Simulation summary

Calculations on Cd2 Mg1 Te3 [Cc] with PBEsol (remark: without LO-TO splitting) yield an ω_max(Γ) of 252 cm-1.
Calculations on Ga2 Sc1 Sr1 Zn2 [P3̄m1] with SevenNet-l3i5 (machine-learned potential) yield a mean atomic volume of 21.4 Å3/atom.
Calculations on 3R-tantalum diselenide [R3m] (at 4 GPa) with HISS yield a calculated Eg of 0.00 eV. In the lab, TaSe2 (R3m) at ambient pressure shows a band gap of 0 eV (a metal, no gap).
With GAM, we obtain for CaInGe [P63/mmc] a near-Fermi-level density of states (DOS, window half-width ≈ 0.2 eV) of 0.516 states/eV per atom.
With HSE06, we obtain for TlTeH [P-1] a calculated direct band gap of 0.750 eV.
With r²SCAN, we obtain for Ag1 In1 Zr1 [Cmcm] a near-Fermi-level density of states (DOS, window half-width ≈ 0.4 eV) of 0.643 states/eV per atom.
Calculations on NaBiF₄ (sodium bismuth fluoride) [I4₁/amd] (on the lattice of AgBiF4) with PBEsol yield a calculated Eg of 4.59 eV.
With PBEsol, we obtain for Al2 Ge1 S1 [I4̄2d] (remark: without LO-TO splitting) an ω_max(Γ) of 388 cm-1.
Calculations on ordered Mg₀.₇₅Zn₀.₂₅O [P3m1] with HSEsol yield a calculated direct band gap of 3.743 eV.
With PBEsol, we obtain for Ge1 Hf1 N2 O1 [Cm] a static relative permittivity of 7.6.
Calculations on Cd3 Cs1 Li1 O4 [Cm] with HSE06 yield a lowest Γ-point phonon frequency excluding acoustic modes (imaginary reported as negative) of 50.33 cm-1.
With r²SCAN, we obtain for C4 Si1 Ta1 V2 [P3m1] (+1% biaxial strain in the (10-10) plane) a lattice parameter c of 10.79 Å, a ρ of 6.263 g/cm3, an avg. NN distance rNN of 1.949 Å, a distance from carbon to the closest atom in its first coordination shell of 1.910 Å, a largest C–ligand distance in the first coordination shell of 2.071 Å and a lattice strain Δd/d0 of the (101̄0) planes of -0.770 %.